DFT results

## Ta5W4Cu (P4/mmm)
DFT-r2SCAN results
volume per atom: 16 A^3/atom

## PdCuAl2 (Fm-3m)
EAM (force field) results
volume per atom: 15 A^3/atom

## Ag3PdAu2Sn8 (Pm)
DFT-r2SCAN results
volume per atom: 24 A^3/atom

## HfCu2Al (P63/mmc)
DFT-r2SCAN results
volume per atom: 15 A^3/atom

## TiNbCAs (P-3m1)
DFT-r2SCAN results
volume per atom: 14 A^3/atom

## Sr3Pd6Sn3AsP2 (Fmm2)
DFT-PBEsol results
volume per atom: 21 A^3/atom

## PdNiSn2 (P-3m1)
DFT-r2SCAN results
volume per atom: 19 A^3/atom

## Pd2Sn2Te5Se3 (P1)
DFT-PBEsol results
volume per atom: 26 A^3/atom

## HgGaAlS3Se (P1)
PET-OMat-S (machine-learned potential) results
volume per atom: 24 A^3/atom

## TaSe2 (C2/m)
BEEF-vdW results
volume per atom: 23 A^3/atom
measured: TaSe2 (P63/mmc): volume = 21.75 Å³/atom (diffraction)

## AgZnHgGaS2Se2 (Cm)
BEEF-vdW results
volume per atom: 25 A^3/atom

## Co4Pd3Pt3Ni2 (P1)
DFT-r2SCAN results
volume per atom: 13 A^3/atom

## Na2Li2CaBi2 (R-3m)
r2SCAN+D3(BJ)-ATM results
volume per atom: 26 A^3/atom

## UGe3 (Pm-3m)
r2SCAN+SOC results
volume per atom: 18 A^3/atom
measured: volume = 18.60 Å³/atom (diffraction)

## Pt3Cu4 (R3m)
PET-OMat-S (machine-learned potential) results
volume per atom: 14 A^3/atom

## YPd2Zn5 (C2/m)
PET-MAD-S 1.6 (machine-learned potential) results
volume per atom: 17 A^3/atom